B<sub>3</sub>P<sub>2</sub>Sb in #44 / PET-OMAD-S (machine-learned potential) (remark: without LO-TO splitting) / highest zone-center phonon 775 cm⁻¹
TiPtPd<sub>2</sub> in #123 / hybrid DFT (HSE06) (remark: without LO-TO splitting) / highest zone-center phonon 218 cm⁻¹
Au<sub>3</sub>InSnBi in #146, +1.8% [11-20]/[1-100] shear strain / DFT-PBEsol (remark: without LO-TO splitting) / highest zone-center phonon 153 cm⁻¹
C<sub>2</sub>HgN<sub>2</sub> in #122, under 2 GPa / PET-OMAD-S+D3(BJ) (machine-learned potential) (remark: without LO-TO splitting) / highest zone-center phonon 2240 cm⁻¹; vs lab value: C2HgN2 (I-42d) at ambient pressure: highest zone-centre phonon = 2194 cm⁻¹ (infrared spectroscopy)
RuNiZn2 in P4/mmm, on the lattice of FeNiZn2 / DFT (r2SCAN) (remark: without LO-TO splitting) / highest zone-center phonon 275 cm⁻¹
Zr<sub>3</sub>CoNi<sub>2</sub>Si<sub>3</sub> in #189 / PET-OMat-S (machine-learned potential) (remark: without LO-TO splitting) / highest zone-center phonon 319 cm⁻¹
In<sub>2</sub>CuGa<sub>3</sub>O<sub>6</sub> in #12, (001) biaxial strain, ε = -3% / DFT (r2SCAN) (remark: without LO-TO splitting) / highest zone-center phonon 672 cm⁻¹
Cu3Au-type Pt<sub>3</sub>Sn, (001) biaxial strain, ε = +2% / hybrid DFT (HSE06) (remark: without LO-TO splitting) / highest zone-center phonon 174 cm⁻¹